First-principles data

Formula  Space group  System  Functional  Remark  Result  experiment
BiSb3Se2Te4  Cm  neutral Sb_{Se} defect (6-fold site), 30-atom cell, from the pure elements  PBE+D3  doubtful: it includes the strain energy of another functional's geometry  formation energy 1.34 eV  -
SnHfGeSiO8  Pmmm  -  GGA-PBE  -  theoretical band gap 1.25 eV  -
Sn2SSeTe2  P3m1  -  r2SCAN+D3(BJ)  -  density of states within about 0.4 eV of the Fermi level 0.277 states/eV per atom  -
tin carbide (SnC)  C2/m  -  GGA-PBE  -  volume 17.0 Å³/atom  -
CoNi3Si4  R3  Al_{Si} defect (next to 1 Co, 6 Ni and 6 Si), 25% Al  GGA-PBE  doubtful: the average over energy may be far from the value at the Fermi level itself, and can even change the other way  density of states within about 0.4 eV of the Fermi level 0.339 states/eV per atom  -
PtIr3Ge2Si2  Pm  -  GGA-PBE  -  density of states within about 0.4 eV of the Fermi level 0.284 states/eV per atom  -
LaMnSi  P4/nmm  -  GGA-PBE  -  lattice constant a 4.009 Å; lattice constant c 7.802 Å  a = 4.181 Å
ordered Ga0.5Al0.5Sb  P3m1  (11-20) surface plane, 6.6 Å film  SevenNet-l3i5 (machine-learned potential)  -  surface energy 0.39 J/m2  -